Compound & Symmetry & Case & Theory & Remark & Result & observed \\
\hline
NaTl2TmF6 & C2/m & - & DFT-r2SCAN & 4f levels left out & energy above hull 20 meV/atom; density 7.11 g/cm³; formation energy with spin-orbit coupling -3.134 eV/atom & - \\
La3Co2Sn4 & C2/m & - & DFT-r2SCAN & - & states at Fermi level with spin-orbit coupling 0.51 per eV per atom & - \\
PdIrBr6 & C2/m & - & DFT-HSE06 & - & calculated least direct gap 0.49 eV & - \\
Ce2SiO4Se & Pbcm & - & r2SCAN+U & - & bulk modulus 106 GPa & - \\
Np2Rh3Pt3 & Pmmm & - & DFT-r2SCAN & - & electrons per atom (filled shells, Np 6d) 2.8; band centre from the Fermi level (filled shells, Np 6d) -3.48 eV; electrons per atom (filled shells, Np 5f) 3.9; band centre from the Fermi level (filled shells, Np 5f) -1.25 eV; electrons per atom (filled shells, Rh 4d) 8.2; band centre from the Fermi level (filled shells, Rh 4d) -2.38 eV & - \\
Pt6Zn5Ge & Immm & - & DFT-r2SCAN & - & colour CIELAB (L*) 79; colour CIELAB (a*) 3; colour CIELAB (b*) 10; colour CIELAB (C*) 10 & - \\
Y4Ga2Sn5 & P2/m & - & DFT-r2SCAN & - & shear modulus 43.5 GPa; Young's modulus 108 GPa; Poisson ratio 0.24; density 6.53 g/cm³; hydrostatic bulk modulus 67.9 GPa; universal anisotropy index 0.08 & - \\
NaAg2ZnBr6 & C2/c & - & DFT-HSE06 & - & calculated band gap 0.14 eV & - \\
La2Ni3AgGe4 & P-4m2 & - & DFT-r2SCAN & - & mean Bader basin volume (La) 20.9 Å³; mean Bader basin volume (Ni) 14.9 Å³; mean Bader basin volume (Ag) 18.8 Å³; mean Bader basin volume (Ge) 18.5 Å³ & - \\
Y2RuSnSi & C2/m & - & DFT-r2SCAN & - & resistivity times mean free path along worst axis 56.9 ×10⁻¹⁶ Ω m² & - \\
MgScHfS4 & Imma & - & DFT-r2SCAN & - & resistivity times mean free path along worst axis 37.5 ×10⁻¹⁶ Ω m² & - \\
LaCoC2 & Cc & - & DFT-r2SCAN & - & quadrupole coupling size (Co) 47.5 MHz; highest NQR line (Co) 9.93 MHz & - \\
Ta7Fe3B8 & P6/mmm & - & DFT-r2SCAN & - & electrons per atom (filled shells, Ta 5d) 4.0; band centre from the Fermi level (filled shells, Ta 5d) -3.63 eV; electrons per atom (filled shells, Fe 3d) 6.7; band centre from the Fermi level (filled shells, Fe 3d) -2.62 eV; electrons per atom (filled shells, B 2p) 2.6; band centre from the Fermi level (filled shells, B 2p) -4.71 eV & - \\
NaCu2ZrCl8 & P-1 & - & r2SCAN+U+rVV10 & - & electrons per atom (filled shells, Cu 3d) 9.6; band centre from the valence band top (filled shells, Cu 3d) -2.56 eV; electrons per atom (filled shells, Zr 4d) 2.4; electrons per atom (filled shells, Cl 3p) 5.5; band centre from the valence band top (filled shells, Cl 3p) -2.70 eV & - \\
RhGa2Al & Cmcm & - & DFT-r2SCAN & - & electrons per atom (filled shells, Al 3p) 1.8; band centre from the Fermi level (filled shells, Al 3p) -4.64 eV & - \\
La4PtSn3 & Pmm2 & - & DFT-r2SCAN & - & shear modulus 24.8 GPa; Young's modulus 65.6 GPa; Poisson ratio 0.32; density 7.49 g/cm³; hydrostatic bulk modulus 61.0 GPa; universal anisotropy index 0.85 & - \\
MnRu2As & Fm-3m & - & DFT-r2SCAN & - & interband ε2 (3 eV) 23; interband ε2 (5 eV) 9.5 & - \\
Hf2CoRu5B2 & P4/mbm & 99Ru Mössbauer spectrum & DFT-r2SCAN & - & mean isomer shift against Ru metal -0.17 mm/s & - \\
Sr2Pt2Al & Fdd2 & - & DFT-r2SCAN & - & nearest neighbours (Pt–Al) 2.53 Å; nearest neighbours (Sr–Pt) 3.13 Å & - \\
RbNaCd3O4 & Cm & - & DFT-r2SCAN & - & mean Bader charge (Rb) 0.83 e; mean Bader charge (Na) 0.85 e; mean Bader charge (Cd) 1.14 e; mean Bader charge (O) -1.27 e & - \\
Y2TeO6 & P321 & - & DFT-r2SCAN & - & volume 13.7 Å³ per atom & Y2TeO6 (P212121): volume 13.08 Å³/atom (293 K, diffraction) \\
KFeCl3 & Pnma & - & DFT-HSE06 & - & sizes of the largest moments within atomic spheres (Fe) 3.58 μB & ordered moment 4.1 μB (for Fe, 4.2 K, neutron diffraction) \\
Na2LiGaI4 & P2/m & - & DFT-HSE06 & - & calculated band gap 3.48 eV & - \\
La5NiAg4 & P4/mmm & - & DFT-r2SCAN & - & mean Bader basin volume (La) 24.4 Å³; mean Bader basin volume (Ni) 23.8 Å³; mean Bader basin volume (Ag) 29.8 Å³ & - \\